Simulation summary

formula & space group & system & method & remark & result & lab value \\
\hline
MoPd4Ni3 intermetallic & No. 139 & external pressure of 6 GPa & EAM (force field) & - & atomic volume 13 Å^3/atom & - \\
C6Br4O6Ru2 & No. 12 & applied [100]–[010] shear of +3.6% & optB88-vdW & doubtful & m_h* (harmonic average over directions) 6.103 mₑ & - \\
high-temperature tetragonal La2NiO4 & - & +4.5% [001] uniaxial strain, lateral dimensions fixed & r2SCAN & not the ground state & DOS within ~0.2 eV of E_F 0.110 states/eV per atom; spin polarization near the Fermi level -48.98 %; largest local magnetic moment (spin contribution) 1.661 μB; stress along the uniaxial loading direction (positive for tension) 11.15 GPa & unstrained La2NiO4 (P42/ncm): ordered moment 1.7 μB (for Ni, roughly) \\
Li2CdSiS2Se2 & No. 9 & - & r2SCAN & - & m_e* 0.24 mₑ & - \\